{"compound": "rock-salt LaSe", "method": "PET-MAD-S 1.6 (machine-learned potential)", "cell volume per atom [Å³ per atom]": 28, "observed": "volume 27.65 Å³/atom (diffraction)"}
{"compound": "intermetallic Mg₁₄ZnIn", "space_group": "Amm2, orthorhombic", "method": "WC", "remark": "doubtful: it includes the strain energy of another functional's geometry", "ΔHf [eV atom⁻¹]": 0.0}
{"compound": "CdSnMgO3", "space_group": "P4mm", "system": "at 4 GPa", "method": "GW (G₀W₀@PBE)", "calculated VBM–CBM gap [eV]": 1.8}
{"compound": "zinc yttrium tin sulfide ZnY₂SnS₆", "space_group": "P-6m2, hexagonal", "method": "PET-OMat-S (machine-learned potential)", "cell volume per atom [Å³ per atom]": 24}
{"compound": "CuAu-I ordered In₀.₅Ga₀.₅As", "space_group": "P-4m2, tetragonal", "system": "under biaxial strain of +0.75% in the (001) plane", "method": "PET-MAD-S 1.6 (machine-learned potential)", "cell volume per atom [Å³ per atom]": 26}
{"compound": "chromium fluoride CrF₂", "space_group": "P2₁/c, monoclinic", "method": "PBE", "total magnetic moment per atom [μB per atom]": 1.3}
{"compound": "strontium zirconium nitride SrZrN₂", "space_group": "R-3m, rhombohedral", "system": "under biaxial strain of -0.8% in the (0001) plane", "method": "LDA", "remark": "without LO-TO splitting", "highest optical phonon frequency at Γ [cm⁻¹]": 611}
{"compound": "ordered ZnMo₀.₅W₀.₅O₄", "space_group": "I-4, tetragonal", "method": "PBE", "density ρ [g/cm³]": 5.193, "mean distance to the closest neighbouring atom [Å]": 1.824, "lattice parameter a [Å]": 4.629, "unit-cell parameter c [Å]": 16.07, "average distance from the Zn site to its 8 nearest neighbors [Å]": 2.635}